DFT results

Mg6ZnS7 [R-3m], +1.5% uniaxial strain along [0001], other dimensions held
functional: DFT-PBE
mean electron effective mass: 0.41 m_e

10H-zinc(II) sulfide, +1.6% biaxial strain in the (0001) plane, other dimensions held
functional: DFT-r2SCAN
mean electron effective mass: 0.19 m_e
experiment: unstrained ZnS (F-43m): electron mass = 0.2 m_e (infrared cyclotron resonance in pulsed fields)

Na1 Pt2 S3 [R$\bar{3}$m]
functional: DFT-r2SCAN
mean electron effective mass: 0.43 m_e

InZnSiN3 [Cc]
functional: DFT-PBEsol
mean electron effective mass: 0.23 m_e

Al2 Ga1 N3 [P3m1], +1% uniaxial strain along [0001]
functional: PBE+D3
mean electron effective mass: 0.25 m_e

Cd3SSeTe [Imm2]
functional: DFT-r2SCAN
mean electron effective mass: 0.10 m_e

ordered In$_{0.5}$Ga$_{0.5}$N [P6$_{3}$mc], at 6 GPa
functional: DFT-PBEsol
mean electron effective mass: 0.09 m_e

cesium lead tribromide [Amm2]
functional: DFT-PBEsol
mean electron effective mass: 0.22 m_e

ScGaAl2N4 [P2/m]
functional: DFT-PBEsol
mean electron effective mass: 0.30 m_e

YScIn2N4 [Pmm2]
functional: mBJ
mean electron effective mass: 0.28 m_e

Cu2 In1 O4 Sc1 [C2/m]
functional: DFT-PBEsol
mean electron effective mass: 0.50 m_e

ordered Hf$_{0.75}$Zr$_{0.25}$O$_{2}$ [C2/m], -3% biaxial strain in the (001) plane
functional: DFT (LDA)
remark: doubtful
mean electron effective mass: 0.69 m_e

Ge2Si [I-4m2], +2% biaxial strain in the (110) plane
functional: rev-vdW-DF2
remark: doubtful: the gap is so narrow that the bands may be inverted
mean electron effective mass: 0.12 m_e

O5 Sb1 Ta1 [Amm2]
functional: DFT-PBE
mean electron effective mass: 0.50 m_e

Al3 As2 Sb1 [I$\bar{4}$m2], +0.75% uniaxial strain along [001]
functional: AM05
remark: doubtful
mean electron effective mass: 0.13 m_e

Ge2SbScSe5, sheet
functional: DFT-PBEsol
mean electron effective mass: 0.30 m_e

ordered InSe$_{0.5}$S$_{0.5}$ [P$\bar{6}$m2], -1% biaxial strain in the (0001) plane
functional: r²SCAN+rVV10
mean electron effective mass: 0.16 m_e

21R-SiC [R3m]
functional: rSCAN
mean electron effective mass: 0.50 m_e
experiment: SiC (α, wurtzite, P63mc): electron mass = 0.6 m_e

Hf1 O8 Si1 Zr2 [I$\bar{4}$], +4.5% shear strain between [001] and [100]
functional: DFT-PBE
remark: doubtful
mean electron effective mass: 2.85 m_e

Ge3Si7 [Cm], +2% biaxial strain in the (100) plane
functional: DFT (LDA)
remark: doubtful: the gap is so narrow that the bands may be inverted
mean electron effective mass: 0.27 m_e

ilmenite magnesium metatitanate, at 2.5 GPa
functional: GLLB-SC
remark: doubtful
mean electron effective mass: 4.51 m_e

TlYS2 [R-3m], on the lattice of TlBiS2
functional: DFT-r2SCAN
mean electron effective mass: 1.10 m_e

lithium zinc phosphate [I$\bar{4}$]
functional: LDA+U
mean electron effective mass: 0.53 m_e

Ag1 I2 In1, two-dimensional structure
functional: LAK
remark: doubtful: the k-points may have missed a band edge, or a crossing of bands
mean electron effective mass: 0.55 m_e

Ge4SSe2Te [Pm], +2% biaxial strain in the (001) plane
functional: r²SCAN+rVV10
mean electron effective mass: 0.23 m_e

Ca1 H1 Li1 O4 Si1 [P2$_{1}$]
functional: PBE+D3(BJ)
mean electron effective mass: 0.50 m_e

Hf2 O5 Sc2 Se2 [I4/mmm], at 4 GPa
functional: r²SCAN+rVV10
mean electron effective mass: 0.59 m_e

lead hafnate [Amm2], +2.4% biaxial strain in the (100) plane, other dimensions held
functional: DFT-PBEsol
mean electron effective mass: 0.36 m_e

Al1 Ga6 In1 P8 [Pm], +1.6% uniaxial strain along [010], other dimensions held
functional: PBE+D3(BJ)
mean electron effective mass: 0.11 m_e

Ba2 O6 Sn1 Ti1 [P4/mmm], -1.6% biaxial strain in the (100) plane
functional: DFT-r2SCAN
remark: doubtful
mean electron effective mass: 0.72 m_e

O6 Pb1 Sr1 Ti1 Zr1 [F$\bar{4}$3m], +3.6% biaxial strain in the (001) plane
functional: DFT-PBE
remark: doubtful
mean electron effective mass: 0.78 m_e

ordered ZnS$_{0.4}$Te$_{0.6}$ [R3m], -2.25% uniaxial strain along [1-100], other dimensions held
functional: DFT-PBEsol
remark: doubtful: the gap is so narrow that the bands may be inverted
mean electron effective mass: 0.11 m_e